Calculated properties

When Sr2CoAuP2 (space group P-6m2) is calculated with PBEsol+SOC (remark: doubtful), the largest local magnetic moment (spin contribution) is 1.036 Bohr magnetons.

When double perovskite Ba2FeWO6 (space group #225) is calculated with HSE12, the largest local magnetic moment (spin contribution) is 3.987 Bohr magnetons. In the lab, Ba2FeWO6 (I4/m) shows an ordered moment of 3.49 μB (for Fe, 10 K, neutron powder diffraction).

When orthorhombic SrMn2NAs (space group #63) (same cell size and shape as CaMn2NAs) is calculated with DFT-r2SCAN, the largest local magnetic moment (spin contribution) is 3.297 Bohr magnetons.

We ran PBEsol+SOC on cubic CoNi7 (space group #225) and found that its largest local magnetic moment (spin contribution) is 1.682 Bohr magnetons and its maximum absolute local orbital moment is 0.091 Bohr magnetons.